Within PET-OMat-S (machine-learned potential), Co4Ni3Ga (space group I4/mmm) (-1% biaxial strain in the (001) plane) is found to have a volume of 11.1 Å³ per atom. Ti$_6$AgAu (space group Pm$\bar{3}$, no. 200) was studied in EAM (force field), where its volume equals 18.4 Å³ per atom. CuCr$_4$AlSe$_8$ (space group F$\bar{4}$3m, no. 216) (+2% uniaxial strain along [110]) was studied in PBEsol, where its volume equals 20.0 Å³ per atom. Li$_5$CuO$_2$Te (space group P4/mmm, no. 123) was studied in r2SCAN, where its volume equals 14.5 Å³ per atom. BeNa$_2$GeS$_4$ (space group I$\bar{4}$, no. 82) was studied in r2SCAN, where its volume equals 20.6 Å³ per atom. ScPtCo$_2$ (space group P4/mmm, no. 123) (spins parallel) was studied in r2SCAN (remark: doubtful: it relaxed to a cell whose proportions differ from the given one's by over 8%), where its volume equals 14.2 Å³ per atom. Within PET-OMat-S (machine-learned potential), Fe9Al2Ge (space group P-3m1) is found to have a volume of 12.2 Å³ per atom. TaRu (space group P4/mmm, no. 123) (at 4 GPa) was studied in BLYP, where its volume equals 16.4 Å³ per atom. When TaRu (P4/mmm) at ambient pressure is measured, the volume is 15.37 Å³/atom (diffraction). Within PBEsol, PdFeCo$_6$ (space group Cmmm, no. 65) is found to have a volume of 11.1 Å³ per atom. EuCo$_4$P$_3$ (space group P4/mmm, no. 123) was studied in PBEsol, where its volume equals 13.2 Å³ per atom. Within r2SCAN, AgCuAlInSe$_4$ (space group I$\bar{4}$, no. 82) is found to have a volume of 24.5 Å³ per atom. Within SG4, Mg$_2$SnSe$_4$ (space group I$\bar{4}$2m, no. 121) is found to have a volume of 28.1 Å³ per atom. Y2Ni6AlTl3 (space group C2/m) (+3% biaxial strain in the (100) plane) was studied in PBEsol, where its volume equals 17.1 Å³ per atom. Ir$_3$CuAl$_4$ (space group I4/mmm, no. 139) (I4/mmm order with 42% unlike pairs) was studied in PBEsol, where its volume equals 13.3 Å³ per atom. Ba$_2$CaSn$_2$O$_7$ (space group I4/mmm, no. 139) (at 10 GPa) was studied in HSE06, where its volume equals 13.9 Å³ per atom. Within GFN1-xTB (tight binding), AlGa$_4$PAs$_4$ (space group R3m, no. 160) is found to have a volume of 23.2 Å³ per atom.